Simulation summary

* Mn5As3 (Imm2), (101) surface: r²SCAN surface energy 0.59 J/m2
* Sr$_7$Ag$_2$O$_{12}$ (R32): r²SCAN energy of formation -2.02 eV/atom
* Ni$_3$Sn$_2$Ir$_4$Te$_6$ (10$\bar{1}$0) surface (P$\bar{3}$m1): PET-MAD, on structures that it relaxed and DFT didn't (remark: on the Te side of (10−10)) barrier to splitting gaseous H2 by a learned potential, which relaxed the structures 0.00 eV
* NaSr$_4$Ni$_6$Zn$_2$Si (P$\bar{3}$m1): r2SCAN+rVV10 mean surface energy of the equilibrium shape 0.59 J/m², share of the equilibrium shape on its main form of face 62 %, flatness of the equilibrium shape 3.07, elongation of the equilibrium shape 1, formation energy of a 5 nm particle -0.073 eV per atom
* Rh$_3$Bi$_4$ (C2/m): r2SCAN+rVV10 density 12.31 g/cm³, cohesive energy 4.13 eV/atom, states at Fermi level 0.47 per eV per atom
* Zn3MoO6 (P-421m): r2SCAN+rVV10 volume 11.6 Å³/atom
* Zn$_3$Ti$_2$GeN$_6$ (Cm): r²SCAN calculated band gap 2.22 eV
* SmOs2Si2 (I4/mmm), (001) surface, another cut: r²SCAN surface energy 1.70 J/m2
* NiSn (P6$_3$/mmc): r2SCAN, from the Fermi surface mean plasma frequency 7.00 eV
* Fe5Ge4 (I4/m): r²SCAN mean surface energy of the equilibrium shape 1.10 J/m², share of the equilibrium shape on its main form of face 57 %, flatness of the equilibrium shape 1, elongation of the equilibrium shape 1.35, sphericity of the equilibrium shape 0.89, formation energy of a 5 nm particle 0.203 eV per atom
* PbMgGa$_2$O$_4$(OH)$_4$ (P$\bar{1}$): HSE06+D3 volume 8.9 Å³/atom
* NbNi$_6$Si (Pm$\bar{3}$m): r²SCAN energy of formation -0.30 eV/atom
* Li$_2$PbSiO$_4$ (I$\bar{4}$2m): r²SCAN hole self-trapping energy 0.34 eV, depth of the self-trapped hole's level 1.48 eV
* ScGa$_3$Al$_2$ (P$\bar{4}$m2): r²SCAN energy of formation -0.23 eV/atom
* RaPb2TeSe2 (P-3m1): r2SCAN+rVV10 energy of formation -1.11 eV/atom
* Ra$_3$Si$_2$Te$_2$ (P2/c): r2SCANh calculated least direct gap 1.90 eV, calculated band gap with spin-orbit coupling 1.84 eV, density 5.29 g/cm³, energy above competing phases 101 meV/atom
* Ba$_3$Ca$_2$Si$_2$N$_6$ (C2/c): r²SCAN energy of formation -1.23 eV/atom
* Li2VO3(OH) (P21): HSE calculated band gap 4.67 eV
* Cd$_2$HfO$_4$ (Pbam): the study of doping limits (r2SCAN, against HSE06's band edges) p-type doping limit above the valence-band top 1.66 eV, n-type doping limit below the conduction-band bottom -0.29 eV
* magnesium difluoride (P2/m): r2SCAN+rVV10 volume 11.2 Å³/atom; vs lab value: MgF2 (P42/mnm): volume 10.73 Å³/atom (diffraction)
* Cu$_2$ZnMo$_2$O$_8$ (P2$_1$/c): r²SCAN volume 13.7 Å³/atom
* CdF$_2$·2H$_2$O (C222$_1$): r2SCAN+rVV10 volume 9.0 Å³/atom
* TiCr$_2$ (100) surface (Fd$\bar{3}$m), ISPIN = 1: r²SCAN surface energy 3.26 J/m2
* Sr$_2$Y$_2$HfCO$_2$N$_2$ (I4/mmm): r²SCAN net moment 0.00 μB/atom
* tetragonal CsTa35Nb20Bi10 intermetallic (P4/m, No. 83): r²SCAN net moment 0.00 μB/atom
* ZnBeTe$_2$ (I$\bar{4}$2d): QSGW with the vertex band gap by QSGW with the vertex 3.28 eV, least direct gap by QSGW with the vertex 3.35 eV
* MnCoSi$_2$ (P2$_1$): r²SCAN energy of formation -0.36 eV/atom
* tetragonal lithium metaborate: GW (G₀W₀@r2SCAN) calculated band gap 10.83 eV; vs lab value: LiBO2 (P21/c): optical gap 7.56 eV (vacuum-UV transmission cutoff)
* NaAlSi$_2$As$_4$ (I$\bar{4}$): HSE calculated least direct gap 1.40 eV, calculated band gap with spin-orbit coupling 1.30 eV
* MgNiCu (Imma): r²SCAN net moment 0.00 μB/atom
* ScNbSi (001) surface (I4/mmm): r²SCAN surface energy 1.10 J/m2
* La$_2$Sc$_2$SnSiO (C2/m): r²SCAN energy of formation -1.57 eV/atom